Compound, Space group, System, experimental value, Method, V/N [Å^3/atom]
Mn3TiVZr, No. 99, -, -, r²SCAN, 15.9
BeF2, No. 137, -, BeF2 (P6222): volume 12.43 Å³/atom (diffraction), r²SCAN0, 9.5
AuCuNiSe, No. 139, -, -, r²SCAN+rVV10, 15.8
Bi2RuO7, Ima2, -, -, r²SCAN+rVV10, 15.3
Co3Pd9Ti4, No. 164, -, -, r²SCAN, 14.1
Fe2LiMo3N6, No. 63, -, -, GGA-PBEsol, 9.2
Ge5Mn3Zn2, No. 63, -, -, r²SCAN, 17.3
MgSc2Te4, No. 12, -, -, r²SCAN+rVV10, 29.1
AgMoPO4F2, P-1, -, -, r²SCAN+rVV10, 13.1
B4CN4, P-3m1, -, -, r²SCAN+rVV10, 8.8
Fe4Ga8Ti, No. 139, -, -, r²SCAN, 14.1
Ag3Mg3Sc4, No. 99, -, -, r²SCAN, 20.9
Cu5Zr3, No. 4, -, -, r²SCAN, 15.8
CuHgO2, No. 12, -, -, r²SCAN+U+rVV10, 13.1
CoFeSi4, No. 123, no spin, -, r²SCAN, 12.6
FeTaO4, P2/c, -, -, r²SCAN+U+rVV10, 12.3
FeLiO5Rh2, No. 11, -, -, r²SCAN+U, 10.6
STe2Y2, No. 59, -, -, r²SCAN+rVV10, 32.0
Nb8C, C2/m, -, -, r²SCAN, 16.7
CuMgO2, I41/amd, -, -, r²SCAN+U, 9.7
AsFe32S23Se8, No. 8, -, -, r²SCAN, 20.2
InNiO3, No. 9, -, -, r²SCAN+U, 11.2
CeHSe, I41md, -, -, r²SCAN, 19.2
LaSi3Sn3, No. 2, -, -, r²SCAN, 24.4